DFT results

tetragonal LaVO<sub>4</sub> (lanthanum vanadate) (I4<sub>1</sub>/a) / r2SCAN+rVV10 / formation energy per atom -3.31 eV per atom
orthorhombic K<sub>2</sub>NaInSb<sub>2</sub> (potassium sodium indium antimonide) (Cmce) / r2SCAN+rVV10 / LTC in the direction of easiest heat flow at room temperature from the phonon Boltzmann equation at the r2SCAN level 1.86 W/(m·K) / increase in lattice thermal conductivity on isotopic purification at room temperature (dispersion-corrected r2SCAN) 0.24 %
trigonal ZrSeS (P3m1), temperature: 300 / HSE06+D3 / largest eigenvalue of the κ<sub>l</sub> tensor at room temperature (HSE06 + BTE) 13.78 W/(m·K) / directionally averaged lattice thermal conductivity κ<sub>L</sub> of the isotopically pure crystal at room temperature from the HSE06 phonon BTE 10.87 W/(m·K) / relative weight of the four-phonon channel in the scattering of phonons that carry heat, from HSE06-based Boltzmann transport at room temperature 6.0 % / Λ<sub>50</sub> at room temperature (phonon BTE, HSE06) 58.5 nm / HSE06 lattice thermal conductivity in the a direction at room temperature from the phonon BTE 13.78 W/(m·K) / κ<sub>ph</sub>,b (300 K, HSE06 BTE) 13.78 W/(m·K)
hexagonal Sr<sub>3</sub>ZnAl<sub>4</sub> intermetallic (P6<sub>3</sub>mc) / r²SCAN / shear modulus μ 27 GPa / Young's modulus (Y) 67 GPa
monoclinic La<sub>2</sub>GaGe<sub>2</sub> (lanthanum gallium germanide) (C2/m) / r²SCAN / phonon-limited resistivity at room temperature along the most conductive direction (r2SCAN, with any spin-orbit correction) 65.63 μΩ·cm
stannite copper zinc germanium selenide / HSE / theoretical smallest direct gap 0.88 eV / theoretical band gap including spin-orbit coupling 0.80 eV / mass density 5.45 g/cm³ / E<sub>hull</sub> (compound itself excluded from the hull) 7 meV per atom; vs measured: density 5.54 g/cm³ (tetragonal stannite, calculated from X-ray cell); Cu2ZnGeSe4 (I-4): band gap 1.38 eV (powder, diffuse reflectance)
alpha-germanium selenide (Pnma) / Boltzmann equation in r2SCAN+D4 / r2SCAN BTE coherent share of κ<sub>lat</sub> at room temperature 2.00 % / orientation-averaged phonon thermal conductivity at room temperature from r²SCAN Boltzmann transport calculations 4.88 W/(m·K) / r2SCAN Boltzmann-equation mean phonon linewidth relative to frequency at room temperature 0.90 % / κ<sub>lat</sub> along the lowest-conductivity axis (T = 300 K, BTE, r²SCAN) 1.46 W/(m·K) / anisotropy factor κ<sub>lat</sub>(max)/κ<sub>lat</sub>(min) at room temperature from the BTE with the r2SCAN meta-GGA 6.44; vs measured: thermal conductivity 1.8 W/(m K) (polycrystal, 300 K)
Lu2C (R-3m) / r²SCAN (remark: the magnetic order is undecided) / largest atom-resolved magnetic moment 0.01 Bohr magnetons / saturation magnetization 0.03 T / abs((N_↑ − N_↓)/(N_↑ + N_↓)) at E<sub>F</sub> 33 %